First-principles data

Q: What does rSCAN give for ZrSn2S4Se2 [P3m1] (at 3 GPa)?
A: The theoretical direct band gap is 1.413 eV.

Q: What does HISS give for In$_2$SnSe$_5$ (indium tin selenide) [P1]?
A: The theoretical direct band gap is 2.244 eV and the directional harmonic mean hole mass ⟨1/m$_h$*⟩⁻¹ is 0.560 mₑ.

Task: estimate the revPBE0 result for Cd$_4$Zn$_2$SeS$_3$Te$_2$ [C2] (-4.5% (001) biaxial strain).
Answer: theoretical direct band gap 2.230 eV, energy relative to the unstrained structure 21.82 meV atom⁻¹ and mean in-plane stress (negative in compression) -2.937 GPa

Task: estimate the HSE result for CdHg2In3Sb3O3 [Cm].
Answer: theoretical direct band gap 0.792 eV

Q: What does HSE give for TlSrSCl [R3m] (lattice parameters set to KSrSCl values)?
A: The theoretical direct band gap is 3.192 eV.

When ZnP2 (P43212) is measured, the smallest direct gap is 2.46 eV (at an unstated temperature).
Task: estimate the HSE result for α-ZnP2 [P43212].
Answer: theoretical direct band gap 2.328 eV

Q: What does HSE give for Al3As2Sb [I-4m2] (at 4 GPa)?
A: The theoretical direct band gap is 1.963 eV.

Task: estimate the SCAN result for In$_3$GaN$_4$ (indium gallium nitride) [I$\bar{4}$2m].
Answer: theoretical direct band gap 0.206 eV

Task: estimate the DSH result for NbVO5 [Pmn21].
Answer: theoretical direct band gap 4.690 eV

Task: estimate the vdW-DF3-opt2 result for Ge$_2$SiN$_4$ [R3m].
Answer: theoretical direct band gap 1.980 eV

Task: estimate the HISS result for TaNbAs$_2$O$_{10}$ [Amm2] (lattice parameters set to TaNbV$_2$O$_{10}$ values).
Answer: theoretical direct band gap 5.629 eV

Q: What does DD-r2SCANH give for ZnWO$_4$ (zinc tungsten oxide) [P2/c]?
A: The theoretical direct band gap is 5.064 eV.

Q: What does GW (G0W0 from HSE06) give for VAsO$_5$ [P4/nmm]?
A: The theoretical direct band gap is 4.624 eV.

When La2O3 (C-form, Ia-3) is measured, the optical gap is 5.6 eV (film, onset of strong absorption, UV absorption edge).
Task: estimate the rMS-RPBEl result for La$_2$O$_3$ (lanthanum oxide) [R$\bar{3}$c].
Answer: theoretical direct band gap 4.493 eV

Q: What does WC give for ScAlN2 [R3m]?
A: The theoretical direct band gap is 3.063 eV.

Q: What does HSE give for Cu$_2$Hg$_2$Ga$_2$TeS$_5$ [P1] (lattice parameters set to Cu$_2$Hg$_2$In$_2$TeS$_5$ values)?
A: The theoretical direct band gap is 0.364 eV.